Computed values

tetragonal NiMo (space group P4/mmm), +0.8% biaxial strain in the (001) plane
functional: DFT-r2SCAN
lattice strain perpendicular to the (001) planes: -0.934 %

Li2VO3 (space group Cc)
functional: DFT-r2SCAN
largest single-site spin moment (m_max): 0.864 μ_B

Ga4SbAs3 (space group P-43m)
functional: GFN1-xTB (tight binding)
V/N: 25.3 Å³/atom

BiSBr, sheet, -0.75% biaxial strain in its plane
functional: DFT-PBEsol
strain energy: 1.006 meV/atom
average in-plane stress (tensile positive): -0.476 N/m

monoclinic Ti2RuHfO8 (space group P2), on the lattice of HfZrTi2O8
functional: DFT-PBEsol
remark: doubtful: the average over energy may be far from the value at the Fermi level itself, and can even change the other way
spin polarisation in the vicinity of the Fermi level: -73.27 %

Pt4S3Se5 (space group P3m1), +1.2% biaxial strain in the (0001) plane
functional: rev-vdW-DF2
V/N: 19.7 Å³/atom

orthorhombic Bi2FeS4 (space group Pnma), at 3 GPa
functional: HSEsol
remark: doubtful
calculated bandgap energy: 1.44 eV

tetragonal NbTaN (space group P4/nmm), +2% biaxial strain in the (110) plane
functional: DFT-PBEsol
unit-cell parameter a: 3.131 angstrom
lattice constant c: 8.069 angstrom
ρ_calc: 12.09 g/cm³
mean distance to the closest neighbouring atom: 2.210 angstrom
shortest Nb–neighbor distance in the first coordination shell: 2.238 angstrom
first-shell Nb bond distance (max.): 2.238 angstrom

BaMgTi2O6 (space group Pmm2)
functional: DFT-PBE
remark: without LO-TO splitting
highest phonon wavenumber at q = 0 (without LO–TO splitting): 787 cm⁻¹

tetragonal InSc2YN4 (space group I4/mmm), on the lattice of YSc2GaN4
functional: DFT-r2SCAN
hole effective mass (harmonic mean over directions): 0.599 m0

NbW3S8 (space group P-6m2)
functional: rev-vdW-DF2
unit-cell parameter a: 3.206 angstrom
lattice constant c: 24.59 angstrom
ρ_calc: 6.834 g/cm³
mean distance to the closest neighbouring atom: 2.430 angstrom

Ga3As2Sb (space group P3m1), -2% biaxial strain in the (0001) plane
functional: DFT-PBE
strain energy: 8.728 meV/atom
average in-plane normal stress (+ tensile, − compressive): -2.702 GPa

indium monoselenide, isolated sheet
functional: DFT (LDA)
lowest zone-center optical phonon frequency (negative if imaginary): 36.76 cm⁻¹

trigonal PbSi7C8 (space group P3m1), +0.75% uniaxial strain along [0001]
functional: PET-MAD-S 1.6 (machine-learned potential)
strain energy: 0.779 meV/atom
σ (uniaxial, tension positive): 3.044 GPa

diopside (calcium magnesium metasilicate), -1.5% uniaxial strain along [010]
functional: PBE0@PBE
calculated bandgap energy: 7.59 eV

rhombohedral ordered Mg0.5Zn0.5O (space group R-3m)
functional: GW (G0W0 from PBE)
calculated E_g^dir: 4.586 eV
experiment: Mg0.5Zn0.5O (alloy, P63mc): band gap = 4.5 eV (film)

orthorhombic Si3GeSn2 (space group Imm2)
functional: DFT-r2SCAN
unit-cell parameter a: 4.099 angstrom
b: 4.129 angstrom
lattice constant c: 17.69 angstrom
ρ_calc: 4.374 g/cm³
mean distance to the closest neighbouring atom: 2.481 angstrom

B1 lanthanum monosulfide
functional: DFT-PBEsol
incompressibility: 91 GPa
experiment: bulk modulus = 89 GPa

Pb2ZrTiO6 (space group P4mm), -2% biaxial strain in the (100) plane
functional: DFT-PBEsol
lowest zone-center optical phonon frequency (negative if imaginary): 31.27 cm⁻¹
direction-averaged optical dielectric constant: 6.715
directionally averaged long-wavelength refractive index: 2.591
experiment: PbZr0.5Ti0.5O3 (alloy, P4mm): refractive index = 2.54 (film, ellipsometry at 633 nm); PbZr0.5Ti0.5O3 (perovskite, P4mm): electronic permittivity = 5.64 (film, spectroscopic ellipsometry)

SrTiO3 (space group P4mm)
functional: HSEsol
calculated bandgap energy: 3.25 eV
experiment: SrTiO3 (Pm-3m): band gap = 3.24 eV (powder, diffuse reflectance)

1T-titanium ditelluride (space group P-3m1), +1% biaxial strain in the (0001) plane
functional: DFT (LDA)
density of states N(E) averaged over approximately E_F ± 0.2 eV: 0.485 states/eV per atom
mean Fermi velocity ⟨v_F⟩: 4.310 10⁵ m/s
strain energy: 1.757 meV/atom
average in-plane normal stress (+ tensile, − compressive): 1.113 GPa

tetragonal lithium zinc phosphate (space group I-4), +1% uniaxial strain along [001]
functional: DFT-PBEsol
V/N: 11.8 Å³/atom
experiment: unstrained LiZnPO4 (Cc): volume = 11.97 Å³/atom (diffraction)

MgCo6Ge6 (space group P6/mmm), +2.4% uniaxial strain along [11-20]
functional: DFT-r2SCAN
average lateral strain: -0.482 %

cubic BiFeCaSrO6 (space group F-43m)
functional: DFT-PBE
calculated bandgap energy: 0.00 eV